Calculated properties

[PBE] corundum-type In2O3(0001) surface [No. 167], 7.3 Å thick layer: EA = 5.12 eV [measured: In2O3 (Ia-3): electron affinity = 4.5 eV]
[PET-MAD-S 1.6+D3(BJ) (machine-learned potential)] Ti2Pt2GeSi [R3m], neutral Si vacancy, 24-atom cell, from the pure elements: defect formation energy = 3.77 eV
[LDA] Y2C electride [R-3m], (11-20) surface, 9.0 Å film: electron work function = 2.95 eV [measured: Y2C (R-3m): work function = 2.9 eV (polycrystal, photoelectron spectroscopy)]
[PBE] layered hexagonal AlN [P63/mmc], neutral Li interstitial, 32-atom cell: largest displacement of a host atom = 0.120 Å
[SevenNet-0 (machine-learned potential)] tetragonal La2Sb(100) surface [No. 139], 9.1 Å thick layer: surface energy = 0.51 J/m²
[r2SCAN] orthorhombic NbSi6Ta2(001) surface [No. 21], 6.6 Å thick layer (remark: doubtful: it includes the strain energy of another functional's geometry): surface energy = 2.53 J/m²
[PBEsol] hexagonal antiperovskite Ba3NNa(11-20) surface, 8.3 Å thick layer: average nearest-neighbour interatomic distance = 2.975 Å, film thickness (nucleus to nucleus) = 7.825 Å, shortest interatomic distance = 2.640 Å
[MACE-MPA-0 (machine-learned potential)] hexagonal MgN2Re(11-20) surface [No. 194], 5.8 Å thick layer: surface energy = 1.21 J/m²
[r2SCAN] hexagonal Hf2N6NbTa3 [No. 187], neutral niobium on the hafnium site (NbHf), 48-atom supercell, referenced to the pure elements (remark: doubtful: it includes the strain energy of another functional's geometry): defect formation energy = 0.85 eV
[rVV10] monoclinic AsCl2PSn2 [No. 6], 2D slab, 2L (remark: doubtful): ionization potential (IP) = 4.53 eV
[LDA] galena (PbS), (001) slab, 6.0 Å thick layer (remark: doubtful: it includes the strain energy of another functional's geometry): surface energy = 0.23 J/m²
[PBEsol] A-type O3Sc2(0001) surface, 16.6 Å thick layer: surface energy = 0.61 J/m²
[LDA] fluorite-type CoSi2 [Fm-3m], Ga substituting for Si, 1 in 16: average DOS within approximately ±0.4 eV of the Fermi level = 0.413 states/eV per atom
[PBE] Ag2PbSnSe4 [I-4], Bi substituting for Sn, 1 in 4 (remark: doubtful: it includes the strain energy of another functional's geometry): substitution energy = 0.81 eV
[HSE06] CsRb4Ca2As3 [I4/mmm]: theoretical VBM–CBM gap = 0.37 eV
[PBEsol+D3] BaGa4Se7 [Pc], neutral Li interstitial, 24-atom cell, from the pure elements (remark: doubtful: it includes the strain energy of another functional's geometry): defect formation energy = -0.95 eV
[PBEsol] tetragonal B2CNi2Y [No. 139], neutral boron vacancy (VB), periodic cell with 30 atoms: average DOS within approximately ±0.4 eV of the Fermi level = 0.319 states/eV per atom
[PBE] CdInAlO4 [Imma], Ga substituting for Cd, 1 in 4: substitution energy = -0.21 eV
[PBEsol] orthorhombic Si7Sn9 [No. 35], boron substitutional on silicon (BSi) (site 4 of 4), 14.3% B substitution: average DOS within approximately ±0.4 eV of the Fermi level = 0.155 states/eV per atom
[LDA] Ag2CuSn [P21/m] (remark: doubtful: it includes the strain energy of another functional's geometry): enthalpy of formation = 0.05 eV per atom
[WC] hexagonal CsTaTe3(10-10) surface [No. 194], 6.9 Å thick layer: theoretical VBM–CBM gap = 0.00 eV
[PBE+D3(BJ)] rhombohedral Ga2SSe [No. 160], 2D slab, 3L: average nearest-neighbour interatomic distance = 2.409 Å, height difference Δz between the highest and lowest atoms = 20.37 Å, average layer-to-layer distance = 7.823 Å
[r2SCAN] tetragonal Cl4K2Pd [No. 123], strontium substitutional on potassium (SrK), sublattice concentration 1/8: cell length a = 7.038 Å, c-axis lattice parameter = 4.035 Å, mean dopant-site bond length (CN = 8) = 3.046 Å, volumetric strain based on volume per atom = -2.299 %
[HSE06] trigonal Cl3Mn [No. 153], 2D slab, 2L (remark: not the ground state): magnetic moment per atom = 1.00 Bohr magnetons per atom